* Mo4Se7S [#160]: GFN1-xTB (tight binding) (remark: doubtful: it relaxed to a cell whose proportions differ from the given one's by over 8%) volume 19.8 Å³/atom
* (11-20) B2NP surface [#160], t_film = 10.2 Å: PBEsol (remark: doubtful: it includes the strain energy of another functional's geometry) surface energy 0.60 J/m2
* theta-TaN: PBEsol formation energy -1.36 eV/atom [observed: TaN (phase not stated): formation enthalpy = -252.3 kJ/mol (298 K)]
* PtAu [#123]: LDA (remark: doubtful) density of states within about 0.4 eV of the Fermi level 0.795 states/eV per atom
* TiTaSi2 [#166]: LDA density of states within about 0.2 eV of the Fermi level 0.630 states/eV per atom, mean Fermi velocity 3.932 10⁵ m/s
* (11-20) GaBP2 surface [#160], t_film = 3.5 Å: HSE06@PBE ionization potential 6.09 eV
* BaCu [#194], Pd_Cu (site 2 of 2), 25% Pd-doped: r2SCAN (remark: doubtful: the average over energy may be far from the value at the Fermi level itself, and can even change the other way) density of states within about 0.4 eV of the Fermi level 0.728 states/eV per atom
* α-cristobalite SiO2 [#96]: PBE volume 15.2 Å³/atom [observed: volume = 14.27 Å³/atom (296 K, diffraction)]
* (010) TiMo surface [#67], t_film = 9.1 Å: PBE calculated band gap 0.00 eV
* BaCoMnGe2 [Fdd2], (010) surface, 10.6 Å film: SevenNet-0 (machine-learned potential) surface energy 0.83 J/m2
* ZrSn2GeSi2N8 [Pm]: mBJ (remark: doubtful) hole mass (harmonic mean over directions) 1.841 m_e
* bct C [#139]: GFN1-xTB (tight binding) calculated widest gap near the Fermi level 5.807 eV, calculated gap between filled and empty levels 5.807 eV [observed: C (phase not stated): band gap = 5.5 eV (indirect)]
* KLaTi2O6 [#38], F_O (site 2 of 3), 8.33% F-doped: PBEsol (remark: doubtful: the moment doesn't fit the electron count, so bands are partly filled on this k-mesh) net spin moment of the cell 0.750 μB, largest spin moment on one atom 0.173 μB
* CdMgTe2 [#122]: PET-MAD-S 1.6+D3(BJ) (machine-learned potential) formation energy -0.81 eV/atom
* (100) LaNi2P2 surface [#139], t_film = 6.0 Å: r2SCAN work function 3.90 eV
* ScInN2 [#10]: PET-OMat-S (machine-learned potential) formation energy -0.82 eV/atom
* (001) B1 CsCl surface, t_film = 3.5 Å: PBEsol mean distance to the nearest neighbour 3.450 Å, distance between the film's outermost nuclei 0.000 Å, shortest distance between two atoms 3.450 Å
* GdAgS2 [R3m], (11-20) surface, 6.6 Å film: PBE ionization potential 4.57 eV
* Cr2VO4 [#227]: TPSS (remark: doubtful: it includes the strain energy of another functional's geometry) formation energy -1.90 eV/atom
* (11-20) InAlPAs surface [#160], t_film = 16.3 Å: PBE (remark: doubtful: it includes the strain energy of another functional's geometry) surface energy 0.49 J/m2
* (010) BaSrCuO3 surface [#44], t_film = 8.0 Å: LDA surface energy 0.91 J/m2
* H2CdO2, sheet: PBE ionization potential 4.18 eV
* Na2TaNbO6 [#148], Na_Ta^0, 40-atom simulation cell: LDA net spin moment of the cell 4 μB, largest spin moment on one atom 0.387 μB
* InCr3O4Cl4 [#42]: rev-vdW-DF2 formation energy -1.65 eV/atom
* Fe3C, (100) film, ~8 Å thick, outermost Fe replaced by Co: revPBE density of states within about 0.2 eV of the Fermi level 0.866 states/eV per atom, spin polarisation near the Fermi level -40.28 %, largest spin moment on one atom 2.922 μB
* (11-20) CdI2-type NiTe2 surface, t_film = 9.7 Å: PBE work function 4.64 eV [observed: NiTe2 (P-3m1): work function = 4.5 eV (single crystal, (0001) face, 300 K, low-energy cutoff in two-photon photoemission)]
* InP, (110) film, ~8 Å thick, outermost P replaced by N: PBE electron affinity 4.63 eV
* LaEuVPO8 [#119]: PET-OMat-S (machine-learned potential) elastic Debye temperature 367.9 K
* InN, (11-20) film, ~7 Å thick: PBEsol calculated band gap 0.52 eV
* (11-20) Al3PAs2 surface [#156], t_film = 7.9 Å: r2SCAN electron affinity 4.28 eV
* beta-Si3N4, Se_N (site 2 of 2), 1 of 16 replaced: PBEsol substitution energy 6.43 eV
* Co2SiGe [P21]: r2SCAN0 (remark: doubtful: it includes the strain energy of another functional's geometry) energy of mixing from CoSi and CoGe in the P213 structure 24.93 meV/atom